Computed values

GFN1-xTB (tight binding) predicts that trigonal In2GaAlN4 in P3m1 (external pressure of 3 GPa) has an average volume per atom of 14.4 Å3/atom.
PBEsol predicts that tetragonal Sn2GeSi in P-4m2 has an average volume per atom of 27.7 Å3/atom.
PBEsol predicts that cubic Ag2O in Pn-3m has an average volume per atom of 17.3 Å3/atom. Experiment gives Ag2O (Pn-3m) a volume of 17.50 Å³/atom (diffraction).
LDA predicts that hexagonal B2NAs in P-6m2 has an average volume per atom of 12.8 Å3/atom.
GFN1-xTB (tight binding) gives h-BN (-3% uniaxial strain parallel to [1-100]) an average volume per atom of 9.0 Å3/atom. Experimentally, unstrained BN (P63/mmc) has a volume of 9.04 Å³/atom (diffraction).
GFN1-xTB (tight binding) gives hexagonal TaMo3S8 in P-6m2 (remark: doubtful: it relaxed to a cell whose proportions differ from the given one's by over 8%) an average volume per atom of 17.6 Å3/atom.
SevenNet-0 (machine-learned potential) gives Pb2InNbO6 in Amm2 (+1% biaxial strain in the (100) plane) an average volume per atom of 15.5 Å3/atom.
PBE gives orthorhombic MgF2 in Imma (C2/m starting geometry) an average volume per atom of 18.6 Å3/atom. In experiments on MgF2 (P42/mnm), the volume is 10.73 Å³/atom (diffraction).
PBE gives C11b WSi2 (-1% biaxial strain parallel to (001)) an average volume per atom of 13.4 Å3/atom. In the lab, unstrained WSi2 (I4/mmm) shows a volume of 13.48 Å³/atom (diffraction).
PET-OMat-S (machine-learned potential) predicts that vacancy-ordered double perovskite K2OsBr6 (-2% uniaxial strain parallel to [001]) has an average volume per atom of 32.5 Å3/atom. Experiment gives unstrained K2OsBr6 (Fm-3m) a volume of 30.35 Å³/atom (diffraction).
SevenNet-l3i5 (machine-learned potential) gives orthorhombic LaZrNO2 in Pmma (external pressure of 5 GPa) an average volume per atom of 14.4 Å3/atom.
PBEsol+D3 gives trigonal Te an average volume per atom of 31.6 Å3/atom. Measurements on it find a volume of 33.77 Å³/atom (diffraction).
PBEsol predicts that fcc Cu (external pressure of 7.5 GPa) has an average volume per atom of 10.9 Å3/atom. Experiment gives Cu (Fm-3m) at ambient pressure a volume of 11.81 Å³/atom (diffraction).
PET-OMat-S (machine-learned potential) gives ZrTi3O8 in Immm (+2% biaxial strain in the (001) plane) an average volume per atom of 11.7 Å3/atom.
r2SCAN predicts that cubic LuH2 (+0.75% biaxial strain parallel to (110)) has an average volume per atom of 10.5 Å3/atom. In the lab, unstrained LuH2 (Fm-3m) shows a volume of 10.62 Å³/atom (diffraction).
PBEsol predicts that monoclinic Ag2Nb8O21 in C2/m has an average volume per atom of 11.2 Å3/atom.
SevenNet-0 (machine-learned potential) gives orthorhombic Sn2Si3Ge5 in Imm2 (-1.5% uniaxial strain parallel to [010]) an average volume per atom of 24.5 Å3/atom.
r2SCAN gives tetragonal Nb2CN in P4/mmm (+1.5% uniaxial strain parallel to [100]) an average volume per atom of 11.1 Å3/atom.
MACE-MPA-0 (machine-learned potential) predicts that orthorhombic TiNbSi4 in F222 (+1% biaxial strain parallel to (100)) has an average volume per atom of 14.7 Å3/atom.
PBE gives tetragonal TaMoC2 in P4/mmm (-1% uniaxial strain parallel to [110]) an average volume per atom of 10.8 Å3/atom.
Tersoff (force field) gives trigonal Ge5Si in P-3m1 (-3% biaxial strain parallel to (0001)) an average volume per atom of 21.1 Å3/atom.
PBEsol gives rhombohedral TiVN2 in R-3m an average volume per atom of 8.9 Å3/atom.
SevenNet-l3i5 (machine-learned potential) predicts that B20 PtAl in P213 (at 6 GPa) has an average volume per atom of 14.4 Å3/atom.
PBEsol predicts that orthorhombic GeSnSSe in Amm2 (external pressure of 6 GPa) has an average volume per atom of 20.1 Å3/atom.